DFT results

Calculations on rhombohedral Tl2InCrI6 in R-3 with hybrid DFT (HSE06) yield a calculated direct gap Eg^dir of 1.11 eV.
Calculations on hexagonal Ba3NTe in P63/mmc with DFT (PBE) yield a net spin moment of 0.07 μB per atom.
Calculations on chalcopyrite AgInSe2 in I-42d with HSE06+D3 yield a volume of 26.9 Å3/atom. Experimentally, it has a volume of 27.00 Å³/atom (diffraction).
With PBEsol, of the electrons alone, at long wavelengths, we obtain for Sb2SiO5 in P21/c a real part of the refractive index of 2.019 and a birefringence δ of 0.288.
Calculations on alpha-GeS with r²SCAN+D4 yield a volume of 21.3 Å3/atom. Experimentally, GeS (Pnma) has a volume of 20.48 Å³/atom (diffraction).
With DFT (r2SCAN), we obtain for orthorhombic TiWB2 in Pmma a volume of 10.3 Å3/atom.
Calculations on monoclinic Na2LiVO4 in Pc with r²SCAN+rVV10 yield a calculated density of 2.72 g cm⁻³, a decomposition energy ΔEd (compound minus competing phases) of 0 meV per atom and an E_coh of 4.96 eV per atom.
With DFT (r2SCAN), we obtain for Ba3TiNb2O10 in Cmcm an optical permittivity ε_opt of 5.10, a min. optical phonon freq. of -215 cm-1 and a highest zone-centre vibrational frequency including the LO shift of 825 cm-1.